Comparing methods with experiment: volume

Ba2Eu3Cu2Mn2O12 (I4/mmm). Experiment gives 12.66 Å³/atom (diffraction). Calculations give 12.62 Å³/atom with r²SCAN+U.

Mg3Ni2Ga (Fd-3m). Experiment gives 15.80 Å³/atom (293 K, diffraction). Calculations give 15.8 Å³/atom with PBE and 15.49 Å³/atom with r2SCAN.

vacancy-ordered double perovskite Rb2ZrCl6 (Fm-3m). Experiment gives 29.29 Å³/atom (diffraction). Calculations give 29.51 Å³/atom with r2SCAN, 31.65 Å³/atom with SevenNet-0 (machine-learned potential), 28.22 Å³/atom with r²SCAN+rVV10, 31.84 Å³/atom with PBE and 30.96 Å³/atom with HSE06.

polar Dion–Jacobson phase CsNdNb2O7. Measurements give 15.13 Å³/atom (diffraction). Calculations give 15.09 Å³/atom with PBEsol, 15.34 Å³/atom with r2SCAN and 14.9 Å³/atom with HSEsol.

Mg2P2Se6 (R-3). Experiment gives 23.91 Å³/atom (diffraction). Calculations give 26.93 Å³/atom with HSE06, 25.13 Å³/atom with r2SCAN, 22.41 Å³/atom with LDA, 27.95 Å³/atom with PBE and 23.83 Å³/atom with rev-vdW-DF2.

C6H20N4Si (P-1). Experiment gives 8.82 Å³/atom (153 K, diffraction). Calculations give 8.32 Å³/atom with r²SCAN+rVV10.

AgHgVO4 (C2). Measurements give 14.04 Å³/atom (293 K, diffraction). Calculations give 15.03 Å³/atom with PBE, 13.86 Å³/atom with r²SCAN+rVV10 and 14.19 Å³/atom with r2SCAN.

La2Fe25P12 (Pbam). Experiment gives 12.48 Å³/atom (diffraction). Calculations give 12.53 Å³/atom with r2SCAN.